Calculated properties

With r²SCAN+rVV10, we obtain for Cl6CoK2Na in C2/m a volume per atom of 23 Å^3/atom.
With DFT-r2SCAN, we obtain for Cu2GaScY in P4_2/mnm a volume per atom of 18 Å^3/atom.
Calculations on CeCrO6Os in P312 with r²SCAN+U yield a volume per atom of 12 Å^3/atom.
With r²SCAN+rVV10, we obtain for CaPbF6 (calcium hexafluoroplumbate) in R-3 a volume per atom of 15 Å^3/atom.
With DFT-PBE, we obtain for AgO2 in P42/mnm a volume per atom of 12 Å^3/atom.
Calculations on NaMnF3 (sodium manganese trifluoride) in Pnma with r²SCAN+U yield a volume per atom of 13 Å^3/atom. Experimentally, it has a volume of 12.76 Å³/atom (diffraction).
Calculations on AcCuH6Sr in I4mm with r²SCANh yield a volume per atom of 12 Å^3/atom.
Calculations on O6RuV2 in P2_1/c with DFT-r2SCAN yield a volume per atom of 10 Å^3/atom.
With r²SCAN+rVV10, we obtain for CsNdS2 in P6_3/mmc a volume per atom of 31 Å^3/atom.
Calculations on Si2SnTa5 in I4/mcm with DFT-r2SCAN yield a volume per atom of 17 Å^3/atom.
Calculations on Ni3Os5 in P-6m2 with DFT-r2SCAN yield a volume per atom of 13 Å^3/atom.
Calculations on CrTiO3 in P-1 with r²SCAN+U yield a volume per atom of 10 Å^3/atom.
Calculations on Be2C9Sc2Ta6 in R-3m with DFT-r2SCAN yield a volume per atom of 11 Å^3/atom.
With DFT-PBE, we obtain for TiMnAs in P-62m a volume per atom of 14 Å^3/atom.
With r²SCAN+rVV10, we obtain for Cl2InO2Tl in P2/c a volume per atom of 20 Å^3/atom.
Calculations on Eu2F6LiNa in R-3 with r²SCAN+rVV10 yield a volume per atom of 13 Å^3/atom.
With DFT-r2SCAN, we obtain for AlFeO3 in R3c a volume per atom of 9 Å^3/atom. In experiments on AlFeO3 (Pna21), the volume is 9.85 Å³/atom (298 K, diffraction).
Calculations on Ge4K2O7 in P-3 with DFT-r2SCAN yield a volume per atom of 17 Å^3/atom.
Calculations on BiMnRuO6 in P42nm with DFT-r2SCAN yield a volume per atom of 12 Å^3/atom.
Calculations on Mg2FeH6 (magnesium iron hexahydride) in Fm-3m with DFT-PBEsol yield a volume per atom of 7 Å^3/atom. Experiment gives Mg2FeH6 (Fm-3m) a volume of 7.38 Å³/atom (diffraction).
Calculations on IrSi2V5 in Pm with DFT-r2SCAN yield a volume per atom of 13 Å^3/atom.
With r²SCAN+rVV10, we obtain for CsLiSnF6 in F-43m a volume per atom of 16 Å^3/atom.
With r²SCAN+U, we obtain for CoCs2O3 in P2_1/m a volume per atom of 24 Å^3/atom.
With DFT-HSE06, we obtain for HfLuO6Ta in Cc a volume per atom of 12 Å^3/atom.